Simulation summary

DFT-PBEsol run on NiB4 (R-3m) finished: atomic volume = 7.2 Å³ per atom
r²SCAN+rVV10 run on monoclinic Ti2Co3NiSi2Ge2 (C2) finished: atomic volume = 13.0 Å³ per atom
r²SCAN+rVV10 run on CrCuMn2O4F4 (Immm) finished: atomic volume = 10.5 Å³ per atom
N12 run on monoclinic Na4LiSbO5 (Cm) finished: atomic volume = 12.6 Å³ per atom
r²SCAN+rVV10 run on monoclinic SrCF (C2/m) finished: atomic volume = 17.4 Å³ per atom
rev-vdW-DF2 run on monoclinic CdPbS2 (C2/m) finished: atomic volume = 24.1 Å³ per atom
PET-OMat-S (machine-learned potential) run on orthorhombic CdHg2SSeTe (Imm2) finished: atomic volume = 31.1 Å³ per atom
HSE06+D3 run on monoclinic PbMn2I6 (C2/m) finished: atomic volume = 38.4 Å³ per atom
DFT (r2SCAN) run on BaYCuSe3 (P21/m) finished: atomic volume = 27.2 Å³ per atom
LAK run on monoclinic Mg6TeSe5 (C2/m) finished: atomic volume = 21.8 Å³ per atom
DFT-PBEsol run on rutile MgF2 (P42/mnm) finished: atomic volume = 11.0 Å³ per atom [measured: volume 10.87 Å³/atom (diffraction)]
DFT (r2SCAN) run on cubic SnAu (Pm-3m) finished: atomic volume = 21.8 Å³ per atom [measured: SnAu (P63/mmc): volume 22.35 Å³/atom (diffraction)]